Calculated properties

Q: What does the RPA on formation and cohesion (on PBEsol's orbitals) give for MgIn3 (Pm-3m) (remark: from fcc In)?
A: The compound formation energy from RPA total energies is -0.05 eV per atom.

When MoO3 (orthorhombic, Pnma) is measured, the formation enthalpy is -745.17 kJ/mol (298.15 K, combustion calorimetry) and the cohesive energy is 2136 kJ/mol (atomization energy at 0 K).
Task: estimate the the RPA on formation and cohesion (on PBEsol's orbitals) result for MoO3 (P21/c).
Answer: compound formation energy from RPA total energies -1.85 eV per atom and cohesive energy E_coh from ACFDT-RPA 5.25 eV per atom

Q: What does the RPA on formation and cohesion (on PBEsol's orbitals) give for Mg3Ru5PdSn3 (I-4m2) (remark: from white Sn)?
A: The compound formation energy from RPA total energies is -0.28 eV per atom.

Q: What does the RPA on formation and cohesion (on PBEsol's orbitals) give for LaNiSn2 (Cmcm) (remark: from white Sn)?
A: The compound formation energy from RPA total energies is -0.73 eV per atom.

Q: What does the RPA on formation and cohesion (on PBEsol's orbitals) give for NaNbN2 (P63/mmc)?
A: The compound formation energy from RPA total energies is -0.80 eV per atom.

Task: estimate the the RPA on formation and cohesion (on PBEsol's orbitals) result for LiCaAlF6 (P-31c).
Answer: compound formation energy from RPA total energies -3.78 eV per atom and cohesive energy E_coh from ACFDT-RPA 4.86 eV per atom

In the lab, TeO3 (R-3c) shows a formation enthalpy of -352 kJ/mol.
Task: estimate the the RPA on formation and cohesion (on PBE's orbitals) result for TeO3 (R-3c).
Answer: compound formation energy from RPA total energies -0.92 eV per atom and cohesive energy E_coh from ACFDT-RPA 3.29 eV per atom

Q: What does the RPA on formation and cohesion (on PBEsol's orbitals) give for Ti4MoB2As (I4/mcm) (remark: from hcp Ti and grey As)?
A: The compound formation energy from RPA total energies is -0.80 eV per atom.

Q: What does the RPA on formation and cohesion (on PBE's orbitals) give for ScTiN2 (R-3m)?
A: The compound formation energy from RPA total energies is -1.90 eV per atom and the cohesive energy E_coh from ACFDT-RPA is 6.33 eV per atom.

Task: estimate the the RPA on formation and cohesion (on PBEsol's orbitals) result for SrBeSi2N4 (P-62c).
Answer: compound formation energy from RPA total energies -1.33 eV per atom and cohesive energy E_coh from ACFDT-RPA 5.41 eV per atom

Task: estimate the the RPA on formation and cohesion (on PBEsol's orbitals) result for SrPtIn4 (Cmcm) (remark: from fcc In).
Answer: compound formation energy from RPA total energies -0.54 eV per atom

Task: estimate the the RPA on formation and cohesion (on PBEsol's orbitals) result for ThCr2Si2-type LaIr2Si2.
Answer: compound formation energy from RPA total energies -1.03 eV per atom

Q: What does the RPA on formation and cohesion (on PBE's orbitals) give for half-Heusler ScNiSb (F-43m)?
A: The compound formation energy from RPA total energies is -0.97 eV per atom and the cohesive energy E_coh from ACFDT-RPA is 4.42 eV per atom.

Task: estimate the the RPA on formation and cohesion (on PBEsol's orbitals) result for YCu2Si2 (I4/mmm).
Answer: compound formation energy from RPA total energies -0.60 eV per atom and cohesive energy E_coh from ACFDT-RPA 4.43 eV per atom

Q: What does the RPA on formation and cohesion (on PBEsol's orbitals) give for NaPt4Si4 (I422)?
A: The compound formation energy from RPA total energies is -0.65 eV per atom.

Q: What does the RPA on formation and cohesion (on PBEsol's orbitals) give for MgRh6As4 (P-6m2) (remark: from grey As)?
A: The compound formation energy from RPA total energies is -0.56 eV per atom.

Task: estimate the the RPA on formation and cohesion (on PBEsol's orbitals) result for Ag3NbS4 (P-43m).
Answer: compound formation energy from RPA total energies -0.46 eV per atom

Q: What does the RPA on formation and cohesion (on PBEsol's orbitals) give for Pt2SnSi (Pmn21) (remark: from white Sn)?
A: The compound formation energy from RPA total energies is -0.61 eV per atom.

Task: estimate the the RPA on formation and cohesion (on PBEsol's orbitals) result for Sr2CeO4 (Pbam).
Answer: compound formation energy from RPA total energies -3.29 eV per atom

Task: estimate the the RPA on formation and cohesion (on PBEsol's orbitals) result for YPtSn (P-62m) (remark: from white Sn).
Answer: compound formation energy from RPA total energies -1.21 eV per atom

Task: estimate the the RPA on formation and cohesion (on PBEsol's orbitals) result for Li8Ga3 (R-3m).
Answer: compound formation energy from RPA total energies -0.23 eV per atom and cohesive energy E_coh from ACFDT-RPA 2.02 eV per atom

Q: What does the RPA on formation and cohesion (on PBEsol's orbitals) give for Ba2H2Te (I4/mmm)?
A: The compound formation energy from RPA total energies is -1.19 eV per atom and the cohesive energy E_coh from ACFDT-RPA is 3.26 eV per atom.

Measurements on TiRu (Pm-3m) find a formation enthalpy of -154 kJ/mol (calorimetry).
Task: estimate the the RPA on formation and cohesion (on PBE's orbitals) result for B2 TiRu (Pm-3m).
Answer: compound formation energy from RPA total energies -0.77 eV per atom and cohesive energy E_coh from ACFDT-RPA 6.25 eV per atom

Q: What does the RPA on formation and cohesion (on PBEsol's orbitals) give for Pd3Ge (Cmcm)?
A: The compound formation energy from RPA total energies is -0.44 eV per atom and the cohesive energy E_coh from ACFDT-RPA is 4.00 eV per atom.

In the lab, NbNi3 (Pmmn) shows a formation enthalpy of -130 kJ/mol, or -0.33 eV per atom (give or take 0.049, by calorimetry).
Task: estimate the the RPA on formation and cohesion (on PBEsol's orbitals) result for NbNi3 (Pmmn).
Answer: compound formation energy from RPA total energies -0.27 eV per atom

Experimentally, ZrPt3 (P63/mmc) has a formation enthalpy of -552 kJ/mol (298 K).
Task: estimate the the RPA on formation and cohesion (on PBEsol's orbitals) result for L12 ZrPt3 (remark: from hcp Zr).
Answer: compound formation energy from RPA total energies -1.09 eV per atom

Experiment gives RhSi (P213) a formation enthalpy of -122.17 kJ/mol.
Q: What does the RPA on formation and cohesion (on PBEsol's orbitals) give for B31 RhSi?
A: The compound formation energy from RPA total energies is -0.79 eV per atom and the cohesive energy E_coh from ACFDT-RPA is 5.66 eV per atom.

Task: estimate the the RPA on formation and cohesion (on PBEsol's orbitals) result for La2Pt2Sb (P4/mbm).
Answer: compound formation energy from RPA total energies -1.10 eV per atom

Task: estimate the the RPA on formation and cohesion (on PBEsol's orbitals) result for ScZrSi2 (Amm2) (remark: from hcp Zr).
Answer: compound formation energy from RPA total energies -0.87 eV per atom

Task: estimate the the RPA on formation and cohesion (on PBEsol's orbitals) result for RhBe (Pm-3m).
Answer: compound formation energy from RPA total energies -0.60 eV per atom and cohesive energy E_coh from ACFDT-RPA 4.90 eV per atom

In the lab, LaAlO3 (R-3c) shows a formation enthalpy of -1801.6 kJ/mol (perovskite, 298 K).
Q: What does the RPA on formation and cohesion (on PBEsol's orbitals) give for rhombohedral perovskite LaAlO3?
A: The compound formation energy from RPA total energies is -3.57 eV per atom.

Q: What does the RPA on formation and cohesion (on PBEsol's orbitals) give for LiCuZnGa (F-43m)?
A: The compound formation energy from RPA total energies is -0.23 eV per atom and the cohesive energy E_coh from ACFDT-RPA is 2.33 eV per atom.